With r²SCAN, we obtain for the neutral Pb vacancy (V(Pb)) (site 3 of 4) in Pb7Se6Te in R-3m (pure-element reservoirs, 42-atom supercell) a defect formation energy of 2.4 eV.
With r2SCAN+rVV10, we obtain for a neutral C vacancy (next to 2 C) in GeSi8C3 in Pmm2 (48-atom cell, from the pure elements) (remark: doubtful) a defect formation energy of 1.5 eV.
Calculations on YTi2Ni9 in R-3m with GGA-PBEsol yield a density of states within about 0.4 eV of the Fermi level of 1.122 states/eV per atom, a shear modulus (Hill average) of 78.20 GPa, a Young's modulus (Hill average) of 206.2 GPa, an elastic constant C11 of 305.9 GPa, an elastic constant C12 of 140.3 GPa and an elastic constant C13 of 118.5 GPa.
With r²SCAN, we obtain for Sn substituting for Zn (site 1 of 3) in Ca2Zn4InGa3 in C222 (1 in 12) a substitution energy of 0.1 eV.
Calculations on the (110) surface of Ta4WC5 in I4/mmm (8.8 Å film) with r²SCAN yield a mean distance to the nearest neighbour of 2.133 Å, a distance between the film's outermost nuclei of 7.088 Å and a shortest distance between two atoms of 2.056 Å.
With r²SCAN, we obtain for substitutional Mg on the Ag site (Mg(Ag)) (site 3 of 3) in ZrAg5 in P4/mmm (1-in-20 replacement) a substitution energy of -0.2 eV.
Calculations on the neutral Se vacancy (V(Se)) (next to 2 Pt and 1 Te) in a sheet of PtTeSe4 (pure-element reservoirs, 36-atom supercell) with r²SCAN yield a defect formation energy of 1.3 eV.
Calculations on the neutral Ga vacancy (V(Ga)) (site 2 of 3) in InGa2P3 in P2 (simulation box of 24 atoms) with HSE (remark: doubtful: a missing or small moment may come from starting with too little spin, or none) yield a computed gap between filled and empty levels of 0.000 eV.
Calculations on substitutional Mo on the Cr site (Mo(Cr)) (next to 8 Al and 6 Cr) in CrAl in Pnma (1-in-16 replacement) with SCAN+rVV10 (remark: doubtful: the moment doesn't fit the electron count, so bands are partly filled on this k-mesh) yield a computed gap between filled and empty levels of 0.000 eV.
With r2SCAN+D3(BJ), we obtain for 2H-TaS2 a lattice constant a of 3.321 Å, a lattice constant c of 12.29 Å, a density of 6.934 g/cm³, a mean distance to the nearest neighbour of 2.467 Å and a mean spacing of the layers of 6.142 Å. As measured, it has a = 3.316, c = 12.07 Å and a density of 6.93 g/cm³ (2s, x-ray).
With HSEsol, we obtain for substitutional Re on the Si site (Re(Si)) in wurtzite-stannite MgCu2SiS4 (1-in-4 replacement) a computed widest gap near the Fermi level of 1.021 eV, a computed gap between filled and empty levels of 1.021 eV, a net spin moment of the cell of 1 μB and a largest spin moment on one atom of 0.537 μB. In experiments on undoped MgCu2SiS4 (Pmn21), the band gap is 3.2 eV (powder, UV/Vis/NIR diffuse reflectance).
Calculations on Na3BS3 in C2/c with HSE yield a computed widest gap near the Fermi level of 3.657 eV and a computed gap between filled and empty levels of 3.657 eV.
With r²SCAN, we obtain for double perovskite Ba2HoTaO6(110) (d_slab = 5.9 Å) a computed band gap of 2.6 eV.
With HSE, we obtain for Ni5GeAs2(001) in Immm (d_slab = 11.2 Å) a density of states within about 0.2 eV of the Fermi level of 0.359 states/eV per atom.
Calculations on YNiZnSi2 in I-4m2 with DFT-LDA yield a density of states within about 0.2 eV of the Fermi level of 0.230 states/eV per atom.
With HSE, we obtain for a neutral S-on-Mg antisite (S(Mg)) in MgZn2SSe2 in I-4m2 (simulation box of 54 atoms) a computed widest gap near the Fermi level of 2.013 eV and a computed gap between filled and empty levels of 2.013 eV.
Calculations on the (11-20) surface of SnGe4Se2Te3 in R3m (8.3 Å film) with HSE12 yield an ionization potential of 5.0 eV.
Calculations on Fe5Co6Si(001) in Immm (d_slab = 17.7 Å) with HSE12s yield a work function of 4.9 eV.
Calculations on a (001) thin film of HfIn2 (roughly 13 Å in thickness, outermost In sites occupied by Zn) with HSE yield a work function of 3.9 eV.
Calculations on the (100) surface of Mg2V3O8 in C2/m (4.9 Å film) with HISS yield a largest spin moment on one atom of 0.851 μB.
Calculations on neutral Li at an interstitial site (Li(i)) in YUO4 in I4_1/amd (simulation box of 24 atoms) with GGA-PBEsol yield a largest shift of a host atom of 0.133 Å.
Calculations on the (101) surface of Co5Ga4Al in P4/mmm (11.1 Å film) with DFT-LDA yield a work function of 4.2 eV.
Calculations on LaAgSeTe in P2_1/c with PET-OMat-S (machine-learned potential) yield a bulk modulus of 47 GPa.
With HSE12, we obtain for TiSiO4(100) in P-42_1m (d_slab = 6.6 Å) an electron affinity of 4.7 eV.